First-principles data

zirconium ditelluride (ZrTe₂) [P6₃/mmc, hexagonal] by DFT (r2SCAN) (remark: doubtful: the average over energy may be far from the value at the Fermi level itself, and can even change the other way) → density of states within about 0.2 eV of the Fermi level 0.269 states/eV per atom
Ag5 Sc1 [C2/m, monoclinic], (010) in-plane biaxial strain of +2% by DFT (PBEsol) → density of states within about 0.2 eV of the Fermi level 0.470 states/eV per atom, mean in-plane stress, positive in tension 1.006 GPa
C₁₀H₄Br₂N₄S₄ [P2₁/c, monoclinic] by rVV10 → lattice constant a 11.37 Å, lattice constant b 6.050 Å, lattice constant c 10.96 Å, density 2.167 g/cm³, mean distance to the nearest neighbour 1.360 Å, β of the conventional cell 107.9 ° [expt.: a = 11.234, b = 6.05, c = 11.38 Å (single crystal, 296 K, single-crystal X-ray diffraction, on the paper's own axes)]
YSc2AlN4 [Pmmm] by DFT (PBEsol) → shear modulus (Hill average) 139.2 GPa, Young's modulus (Hill average) 340.3 GPa, Poisson's ratio (Hill average) 0.222, longitudinal speed of sound in a polycrystal 9.017 km/s, transverse speed of sound in a polycrystal 5.388 km/s
Mg1 Na1 Sb1 [P4/nmm, tetragonal], uniaxial strain ε = -1% along [110] by DFT (PBEsol) → hole mass (harmonic mean over directions) 0.385 m_e, energy relative to the unstrained cell 0.350 meV/atom, uniaxial stress, positive in tension -0.346 GPa
C₁₈H₁₀Cl₂O₂S₂ [P1̄, triclinic], -3.6% strain along the [100] axis, no transverse cell relaxation by PET-MAD-S 1.6+D3(BJ) (machine-learned potential) → lowest optical phonon at the zone centre (negative if imaginary) 55.34 cm⁻¹
Hf2 N4 Ti1 Zr1 [C2/m, monoclinic] by DFT (r2SCAN) → volume 11.2 Å³/atom
Al3 Co4 Ti1 [I4/mmm, tetragonal], 12 GPa by AM05 → magnetic moment 0.01 μB/atom
SOI2 [P21/m] by HSE06+D3(BJ) → computed band gap 2.04 eV
Mg1 Pb3 S4 [P4/mmm, tetragonal], (001) in-plane biaxial strain of +1% by SCAN → electron effective mass 0.17 m_e
HfZrMoS6 [P-31c] by r2SCAN+D3(BJ) → lattice constant c 11.60 Å
Cr1 Sb1 Zr1 [Pnma, orthorhombic] by DFT (r2SCAN) → longest distance from Cr to its first shell of neighbours 3.334 Å
MoPt7 [I4/mmm] by OFR2 (remark: doubtful: it includes the strain energy of another functional's geometry) → formation energy -0.15 eV/atom
Fe1 Ge2 Hf1 Sc1 [C2/m, monoclinic] by DFT (PBEsol) → density of states within about 0.2 eV of the Fermi level 0.685 states/eV per atom, shear modulus (Hill average) 77.51 GPa, Young's modulus (Hill average) 197.1 GPa, Poisson's ratio (Hill average) 0.271, longitudinal speed of sound in a polycrystal 5.329 km/s, transverse speed of sound in a polycrystal 2.985 km/s
Ga2 V1 Zn1 [I4̄m2, tetragonal], uniaxial strain ε = -1.2% along [001] by PBEsol+DMFT → largest lasting moment of a d shell in the paramagnet 0.524 μB, largest instantaneous moment of a d shell 2.011 μB, mass enhancement of the quasiparticles 1.475
Hf1 P1 Sc1 [P4/nmm, tetragonal] by DFT (PBEsol) (remark: without LO-TO splitting) → highest zone-center phonon 320 cm-1
Cu3 Pt4 [R3, rhombohedral] by DFT (LDA) (remark: doubtful: it includes the strain energy of another functional's geometry) → formation energy -0.08 eV/atom
MgFe2O4 [Fd-3m] by PET-OMat-S (machine-learned potential) (remark: not the ground state) → volume 11.1 Å³/atom [expt.: volume = 10.43 Å³/atom (diffraction)]
Ru8Ga [I4/mmm] by DFT (r2SCAN) → density of states within about 0.2 eV of the Fermi level 0.781 states/eV per atom
Ag2CdSiS3Te [Cm] by DFT (r2SCAN) → computed smallest direct gap 1.147 eV
Cd2Mg5S4Se3 [R3m] by optPBE-vdW → computed smallest direct gap 1.537 eV
PtCoCu6 [P4/mmm], +0.8% biaxial strain in the (001) plane by DFT (PBEsol) → volume 11.8 Å³/atom
Ca3 Ge1 O5 [P4̄3m, cubic] by AM05 (remark: without LO-TO splitting) → highest zone-center phonon 733 cm-1
gold(III) chloride (AuCl₃) [P2₁/c, monoclinic], +3% (001) biaxial strain, out-of-plane dimension fixed by rev-vdW-DF2 (remark: doubtful) → hole mass (harmonic mean over directions) 2.515 m_e
MnFePtPd [Imm2], on the lattice of MnFePtNi by DFT (LDA) → magnetic moment 0.00 μB/atom
Al1 Bi1 Mg2 O6 [R3, rhombohedral], (0001) in-plane biaxial strain of +0.8% by MACE-MPA-0 (machine-learned potential) → volume 11.2 Å³/atom
Cr1 S4 Zn2 [P1, triclinic] by r2SCAN+rVV10 (remark: not the ground state; doubtful: it includes the strain energy of another functional's geometry) → formation energy -0.58 eV/atom
Mn2Cu3 [I4/mmm], on the lattice of Mn2Au3 by PBEsol+DMFT → largest lasting moment of a d shell in the paramagnet 3.938 μB, largest instantaneous moment of a d shell 4.005 μB
Li2 Mg1 Na2 Te4 Zn1 [Cm, monoclinic], uniaxial strain ε = +2.4% along [010] by DFT (PBEsol) → volume 26.8 Å³/atom
Pt4 Ti3 [I4/mmm, tetragonal] by DFT (PBEsol) → volume 15.5 Å³/atom
Mg2Zn5S7 [R3m] by r2SCAN+rVV10 → computed smallest direct gap 2.857 eV
Ag1 Ir1 O6 Pt2 [R3, rhombohedral] by SevenNet-0 (machine-learned potential) → shear modulus (Hill average) 27.03 GPa, Young's modulus (Hill average) 75.61 GPa, elastic constant C11 186.0 GPa, elastic constant C12 139.5 GPa, elastic constant C13 96.00 GPa, elastic constant C33 131.3 GPa